First-principles data

| Compound | Space group | System | Functional | Remark | Result | lab value |
|---|---|---|---|---|---|---|
| W4Os8Ga3Sn intermetallic | No. 139 | - | PET-OMAD-S (machine-learned potential) | - | formation energy from the elements 0.11 eV per atom | - |
| Ni2HfGe2 | P4/nmm | - | TM | - | density of states within about 0.4 eV of the Fermi energy 0.468 states/eV per atom | - |
| iron cobalt germanide (FeCo4Ge) | - | (100) slab, ≈15-Å-thick layer, indices in the ordered crystal's lattice basis | SOGGA | - | net magnetic moment μ 1.32 μB per atom | - |
| Sc3Mo4 intermetallic | No. 139 | (101) face, 9.4 Å thick film | optB88-vdW | - | work function φ 3.08 eV | - |
| BiSb3S2Se2Te2 | No. 6 | - | PET-OMat-S (machine-learned potential) | doubtful: it includes the strain energy of another functional's geometry | formation energy from the elements -0.22 eV per atom | - |
| radium platinum bromide (RaPtBr6) | No. 166 | - | mBEEF | - | formation energy from the elements -1.21 eV per atom | - |
| Tl2O6BrCl | No. 160 | - | r2SCAN meta-GGA | doubtful | calculated bandgap energy 4.57 eV | - |
| yttrium ruthenium arsenide (YRu4As12) | No. 204 | - | vdW-DF3-opt2 | doubtful: it includes the strain energy of another functional's geometry | formation energy from the elements -0.42 eV per atom | - |
| KAu3Sn3 | Pmmn | (100) surface, 7.0 Å film | DFT (PBEsol) | - | work function φ 3.74 eV | - |
| La2CdZnAs2O2 | No. 115 | neutral F interstitial defect (F_i), relative to the pure elements, supercell of 32 atoms | DFT (PBEsol) | doubtful: the cell, or its vacuum, may be too small for this result | formation energy -2.19 eV | - |
| SnGeSeTe | Pm | - | rev-vdW-DF2 | - | mean atomic volume 27.9 Å³ per atom | - |
| Sc3CoAg2 intermetallic | No. 65 | (010) face, 13.7 Å thick film | HSE06 hybrid DFT | - | work function φ 3.35 eV | - |
| BaSrPt2Sn6 intermetallic | No. 38 | - | SevenNet-l3i5 (machine-learned potential) | - | G_Hill 10.70 GPa; Young's modulus E in the Hill approximation 30.45 GPa; Γ-point frequency of the computational cell's topmost phonon branch 158.6 1/cm; ΔH_mix relative to BaPtSn3 (I4mm) and SrPtSn3 (I4mm) 0.185 meV/atom; Poisson's ratio from the Hill-averaged bulk and shear moduli 0.423; longitudinal wave velocity of the polycrystalline aggregate 3.160 km/s | - |
| Mg3RhPt2 intermetallic | No. 164 | (10-10) face, 7.6 Å thick film | DFT-LDA | - | work function φ 4.24 eV | - |
| SnGeO4 | Cmmm | B substituting for Ge, 1 in 8 | DFT-LDA | doubtful | net spin magnetisation per cell 0.000 μB; largest local magnetic moment (spin contribution) 0.000 μB | - |
| YV6Sn6 | P6/mmm | - | r2SCAN meta-GGA | - | cell length a 5.477 Å; lattice constant c 9.218 Å | a = 5.52, c = 9.168 Å (MgFe6Ge6-type hexagonal, single crystal, 300 K, single-crystal X-ray diffraction) |